GaAlS3 (Cc) by HSE06 -> computed band-gap energy 3.3 eV
Cs3Eu4Mo8O32Rb (C2, #5) by HSE06 -> computed band-gap energy 3.1 eV
N3Sc2Ti2 (R-3m, #166) by r2SCAN -> computed band-gap energy 0.0 eV
Mg2P4SiSn (I-4, #82) by HSE06 with spin-orbit coupling -> computed band-gap energy 2.3 eV
Cd3S4Zn (I-42m, #121) by HSE06 -> computed band-gap energy 2.3 eV
ZrMoO4 (I41/amd) by HSE06 -> computed band-gap energy 3.1 eV
Zr7GeO16 (P1) by HSE06 -> computed band-gap energy 5.3 eV
GdI4Na (P2/c, #13) by r2SCAN -> computed band-gap energy 2.4 eV
lutetium sesquioxide (Lu2O3) (Pnma, #62) by r2SCAN -> computed band-gap energy 4.6 eV [expt.: Lu2O3 (cubic, Ia-3): band gap = 5.8 eV]
Y2OS2 (P21/c) by HSE06 -> computed band-gap energy 3.6 eV
Fe15P64V (C2, #5) by r2SCAN -> computed band-gap energy 0.8 eV
Gd2MoO6 (C2/c) by HSE06 -> computed band-gap energy 3.4 eV [expt.: band gap = 3.28 eV (powder, absorption edge from reflection spectrum)]
Br2Ca3Ge (Immm, #71) by an optimally tuned hybrid with spin-orbit coupling -> computed band-gap energy 1.0 eV
sodium metagermanate (Na2GeO3) (Cmc21, #36) by HSE06 -> computed band-gap energy 4.9 eV
strontium tin oxide (SrSnO3) (Cmcm, #63) by HSE06 -> computed band-gap energy 3.5 eV [expt.: SrSnO3 (Pnma): band gap = 4.16 eV]
ZrHg2 (I4/mmm) by r2SCAN -> computed band-gap energy 0.0 eV